Ba3ZrTi2O9 (P-3m1); MACE-MPA-0 (machine-learned potential); volume: 13.8 A^3/atom
TiO$_{2}$ (R32); DFT (PBEsol); volume: 22.5 A^3/atom; vs experiment: TiO2 (P42/mnm): volume 10.38 Å³/atom (diffraction)
ordered Cd$_{0.5}$Zn$_{0.5}$SnO$_{2}$ (Imm2), under 6 GPa pressure; rev-vdW-DF2; volume: 14.7 A^3/atom
RuCoNiSi6 (I4mm); SevenNet-0 (machine-learned potential); volume: 13.8 A^3/atom
DyLaNi10 (Immm); DFT (PBE); volume: 13.8 A^3/atom
Be2BiBr (P3m1); RPBE+D3; volume: 24.8 A^3/atom
Ca$_{2}$F$_{3}$Cl (R3m), under 6 GPa pressure; DFT (PBE); volume: 15.8 A^3/atom
YLuSe2F2 (R-3m), -0.8% biaxial strain in the (0001) plane; DFT (PBEsol); volume: 19.9 A^3/atom
GeAs2S2Te2 (Imm2); PET-OMat-S (machine-learned potential); volume: 25.5 A^3/atom
SnMgSeTe (P3m1); RPBE; volume: 35.8 A^3/atom
In5AlP4As2 (Cm), +3% biaxial strain in the (001) plane; DFT (PBEsol); volume: 26.5 A^3/atom
RuCu9Al2 (P-3m1); DFT (PBEsol); volume: 12.0 A^3/atom
Mg3ZnO4 (Imm2), +2% uniaxial strain along [100]; rigid-ion Morse (force field); volume: 11.2 A^3/atom
trigonal Te; MS2; volume: 32.6 A^3/atom; vs experiment: volume 33.94 Å³/atom (diffraction)
Ag$_{2}$BaO$_{2}$ (P$\bar{3}$m1); AM05; volume: 16.9 A^3/atom
Mo2Fe (Fmmm); DFT (PBE); volume: 14.4 A^3/atom
beta-PbO$_{2}$ (P4$_{2}$/mnm); DFT (PBE); volume: 14.8 A^3/atom; vs experiment: volume 13.87 Å³/atom (diffraction)
Sn3C2Ge (P63mc), -1.5% biaxial strain in the (0001) plane; PET-OMat-S (machine-learned potential); volume: 20.2 A^3/atom
ordered Sn$_{0.125}$Ge$_{0.125}$Si$_{0.75}$O$_{2}$ (C2), (010) plane strained biaxially by -2%; DFT (PBEsol); volume: 14.5 A^3/atom
Hg3S2Se (P-3m1); DFT (PBE); volume: 22.6 A^3/atom
3R-CaSi$_{2}$ (R$\bar{3}$m), (0001) plane strained biaxially by -2.4%; DFT (PBE); volume: 21.6 A^3/atom; vs experiment: unstrained CaSi2 (P-3m1): volume 22.25 Å³/atom (diffraction)
HfSSe (P$\bar{3}$m1), under 2 GPa pressure; rev-vdW-DF2; volume: 22.4 A^3/atom
Ta2Si3C5 (P3m1); DFT (PBE); volume: 12.1 A^3/atom
Sb (Pm$\bar{3}$m); SevenNet-l3i5 (machine-learned potential); volume: 30.0 A^3/atom; vs experiment: volume 31.55 Å³/atom (diffraction)